Calculated properties

Crystal, Space group, System, measured, Theory, Atomic volume [Å³/atom]
Li2O7P2Pd, Imma, -, volume 11.42 Å³/atom (diffraction), r2SCAN+rVV10, 12.0
TmSb, Fm-3m, -, volume 29.65 Å³/atom (diffraction), r²SCAN, 28.5
Ba3O20Si4TeZn6, C2/m, -, -, r²SCAN, 13.2
Al27As18Cu8Se18Tl, P-4m2, -, -, r2SCANh, 22.6
NaCl-type MgSe, -, -, -, r²SCAN, 20.5
Na2Zn11Mo12O48, P1, -, -, r2SCAN+U, 14.4
Bi4S3Se3, Pmc21, -, -, r2SCAN+rVV10, 26.6
Ni2O6SbZn, R3, -, -, r²SCAN, 10.3
CdGaSb3Sn, Imm2, -, -, r2SCAN+rVV10, 32.5
EuZn5, P6/mmm, -, volume 18.40 Å³/atom (diffraction), r2SCAN+rVV10, 17.2
Hf4AlC2, Cmcm, -, -, r²SCAN, 15.9
HfAs, Fm-3m, -, -, r²SCAN, 19.7
AuCu6, R-3m, -, -, r²SCAN, 12.4
Ba2AlTe4, P21/m, -, -, r2SCAN+rVV10, 36.4
A15 Nb, -, NM calculation, Nb (Im-3m): volume 18.07 Å³/atom (diffraction), r²SCAN, 18.5
CaGe4O9, P321, -, -, r²SCAN, 12.2